Computed values

crystal & symmetry & system & lab value & method & remark & calculated band gap [eV] \\
\hline
NbTeICl2 & P2/c & - & - & HSE06 & - & 1.6 \\
ZrGeF$_{6}$ & Fm$\bar{3}$m & - & - & HSE06 & - & 6.0 \\
beta-copper tetraiodomercurate & - & - & Cu2HgI4 (I-42m): band gap 1.96 eV (film, optical measurement) & DD-RSH-CAM with spin-orbit coupling & - & 2.3 \\
La2ZnSiO6 & R-3 & - & - & PBE0 & - & 6.6 \\
Na$_{5}$SbO$_{5}$ & C2/m & - & - & HSE06 & - & 3.5 \\
HoTa3WC5 & R3m & no spin & - & PBE & 4f levels left out & 0.0 \\
rubidium germyl & R3m & - & - & HSE06 & - & 2.6 \\
MnSe$_{2}$O$_{7}$ & R$\bar{3}$ & - & - & r2SCAN+U & - & 1.8 \\
ZrTi & P-6m2 & - & - & r2SCAN & - & 0.0 \\
KInSn2S6 & C2/m & - & KInSn2S6 (layered SnS2-derived, trigonal, R-3m): band gap 2.17 eV (powder, 300 K, UV-Vis diffuse reflectance) & HSE06 & - & 2.5 \\
NaYF4 & P3 & - & - & HSE06 & - & 9.9 \\
TlBe2(BO3)F2 & R32 & - & - & r2SCAN+rVV10 & - & 4.6 \\